Simulation summary

TiTaNbIr9 [P4mm] by r²SCAN => calculated bandgap energy 0.00 eV
CsSnF3 [Pm-3m] by PBE => calculated bandgap energy 1.68 eV
ordered AlSe$_{0.75}$S$_{0.25}$ [P3m1, trigonal] by HSE06@PBE => calculated bandgap energy 1.94 eV
ZrC [P6$_{3}$mc, hexagonal], initial structure: P63mc, variant 2 by PBE0@PBE => calculated bandgap energy 1.81 eV
Al$_{2}$CdSe$_{2}$Te$_{2}$ [Ama2, orthorhombic], C2-ordered, unlike-pair fraction 50% by optB88-vdW => calculated bandgap energy 0.62 eV
CdSbS$_{2}$Br [C2/m, monoclinic] by r²SCAN => calculated bandgap energy 1.86 eV
CsGeI3 [R3m] by r²SCAN => calculated bandgap energy 1.07 eV; vs measured: band gap 1.6 eV
ordered ZrGe$_{0.5}$Si$_{0.5}$O$_{4}$ [I$\bar{4}$, tetragonal] by HSE06@PBE => calculated bandgap energy 6.08 eV
In$_{2}$Cd [Fm$\bar{3}$m, cubic] by PBE => calculated bandgap energy 0.00 eV
Mo$_{2}$LiO$_{4}$ [Fd$\bar{3}$m, cubic] by PBEsol => calculated bandgap energy 0.00 eV
1T-SnSe2 [P-3m1] by HSE06@PBE => calculated bandgap energy 0.92 eV; vs measured: band gap 1.0 eV
PbTeO3 [P21/m], +2% uniaxial strain along [010] by WC => calculated bandgap energy 2.42 eV
BAl$_{3}$N$_{4}$ [P3m1, trigonal] by GW (G₀W₀@PBE) => calculated bandgap energy 5.69 eV
ordered Sn$_{0.25}$Ge$_{0.5}$Si$_{0.25}$O$_{2}$ [Imm2, orthorhombic] by HSE06@PBE => calculated bandgap energy 3.73 eV
CdSn$_{3}$Se$_{4}$ [C2/m, monoclinic] by LDA => calculated bandgap energy 0.00 eV
1T-TiS$_{2}$ [P$\bar{3}$m1, trigonal], under biaxial strain of +2% in the (0001) plane, other dimensions fixed by r²SCAN => calculated bandgap energy 0.35 eV; vs measured: TiS2 (P-3m1): band gap 0.3 eV (give or take 0.1, an indirect gap, at an unstated temperature, by angle-resolved photoemission, on a nearly stoichiometric sample)
Ba$_{2}$PCl [R$\bar{3}$m, rhombohedral], +3% uniaxial deformation along [1$\bar{1}$00] by PBEsol => calculated bandgap energy 0.87 eV
VMo$_{3}$Te$_{8}$ [P$\bar{6}$m2, hexagonal], (0001) biaxial strain, ε = -1.5% by rev-vdW-DF2 => calculated bandgap energy 0.00 eV
As [Cmce], -1.5% uniaxial strain along [001] by r²SCAN => calculated bandgap energy 0.00 eV; vs measured: unstrained As (Cmce): band gap 0.29 eV (quoted from a scanning tunnelling study)
3R-CuLaO$_{2}$, (0001) biaxial strain, ε = -1.5% by PBE => calculated bandgap energy 2.60 eV
HgInNaSc [P4/nmm, tetragonal] by PBE => calculated bandgap energy 0.00 eV
PbSnO$_{2}$ [P4mm, tetragonal] by HSE06 => calculated bandgap energy 1.12 eV
rock-salt CdS [Fm-3m] by HSE06 => calculated bandgap energy 0.83 eV; vs measured: CdS (phase not stated): band gap 2.42 eV (direct, bulk)
MoW$_{2}$Si$_{6}$ [C222, orthorhombic], (001) biaxial strain, ε = +3% by MS2 => calculated bandgap energy 0.00 eV
rock-salt AgBr [Fm-3m] by LDA => calculated bandgap energy 0.38 eV; vs measured: band gap 2.68 eV (indirect)
ordered Zn$_{0.5}$Cd$_{0.5}$SnO$_{3}$ [R3, rhombohedral] by HSE06@PBE => calculated bandgap energy 2.64 eV
ordered BaHf$_{0.5}$Zr$_{0.5}$O$_{3}$ [Fm$\bar{3}$m, cubic] by RPBE => calculated bandgap energy 3.30 eV
CaCl2 [Fm-3m] by PBE => calculated bandgap energy 4.88 eV; vs measured: CaCl2 (Pnnm): band gap 10.5 eV (single crystal, XPS and quantum yield)
Al$_{5}$Cu$_{2}$Ni [Pmm2, orthorhombic], constrained to the NiAg$_{2}$Al$_{5}$ lattice by PBE => calculated bandgap energy 0.00 eV
2H-CoAgO$_{2}$ [P6$_{3}$/mmc, hexagonal] by HSE06 (remark: doubtful: the step to a band edge, which was taken from another method's bands, may not hold here) => calculated bandgap energy 2.61 eV
WS$_{2}$ [P6$_{3}$/mmc, hexagonal], (0001) biaxial strain, ε = -3% by PBE+D3(BJ) => calculated bandgap energy 0.96 eV; vs measured: unstrained WS2 (P63/mmc): band gap 1.32 eV (indirect, bulk)
InNaO$_{2}$ [R$\bar{3}$m, rhombohedral] by GW (G₀W₀@PBE) => calculated bandgap energy 1.75 eV; vs measured: InNaO2 (rhombohedral delafossite, R-3m): band gap 3.9 eV (powder, diffuse reflectance spectroscopy)